Calculations on tetragonal Pb3O4 with PBE0 yield a volume of 18.9 Å³ per atom. As measured, Pb3O4 (P42/mbc) has a volume of 18.20 Å³/atom (293 K, diffraction).

Calculations on Th3P4-type La3Te4 with DFT-PBE yield a computed band gap of 0.00 eV.

With rev-vdW-DF2, we obtain for intermetallic RbBi2 in Fd-3m a longitudinal speed of sound of 2.45 km/s, a transverse speed of sound of 1.16 km/s and a Debye temperature of 117 K. Measurements on it find a Debye temperature of 127 K (single crystal, calorimetric, low-temperature specific heat).

Calculations on tetragonal TlInTe2 in I4/mcm with RPBE yield a lattice constant a of 9.006 Å and a lattice constant c of 7.466 Å. In experiments on it, a = 8.48, c = 7.189 Å (tetragonal TlSe-type (B37), powder, X-ray diffraction).